Calculated properties

Fe4Co2SiGe (space group P-4m2), 1 + 1 superlattice
functional: PET-OMat-S (machine-learned potential)
ΔEf: -0.3 eV/atom

RuGe (space group Pm-3m)
functional: hybrid DFT (HSE06)
ΔEf: -0.4 eV/atom

NdPt2SiGe (space group I4mm), periodic 1/1 multilayer
functional: PBEsol+SOC
theoretical Eg: 0.0 eV

Ga2AlInO4 (space group R-3m), 1 + 1 superlattice
functional: SevenNet-l3i5 (machine-learned potential)
V/N: 13 Å³/atom

Cu2SiGeAs2Te2 (space group R3m), 1 + 1 superlattice
functional: PET-OMat-S (machine-learned potential)
second-order elastic constant C44: 23.05 GPa
ν (Hill average): 0.361
vL (polycrystal): 3.911 km/s
transverse elastic wave velocity in the polycrystal: 1.823 km/s
Debye temperature ΘD from the average sound velocity: 209.6 K

TiIr (space group P4/mmm)
functional: TPSS
V/N: 15 Å³/atom
experiment: volume = 15.21 Å³/atom (diffraction)

CaCe3Se2S2 (space group Cmmm), periodic 1/1 multilayer
functional: DFT (r2SCAN)
maximum site-projected spin moment: 0.872 μB

VFe2NiPt (space group P2/m), 1 + 1 superlattice
functional: vdW-DF2
remark: doubtful
magnetic moment: 0.7 μB/atom

ZrCuSiP (space group P4/nmm)
functional: hybrid DFT (HSE06)
theoretical Eg: 0.0 eV

Mg3ZnSe4 (space group P-43m)
functional: PET-MAD-S 1.6 (machine-learned potential)
bulk modulus: 51 GPa

Ta6FeRu (space group C2/m), 2 + 2 superlattice
functional: DFT-PBEsol
Debye temperature ΘD from the average sound velocity: 311.9 K

V4AlInC2 (space group P-3m1), 2 + 2 superlattice
functional: MS2
electronic DOS in a window of about ±0.4 eV centered on the Fermi energy: 0.600 states/eV per atom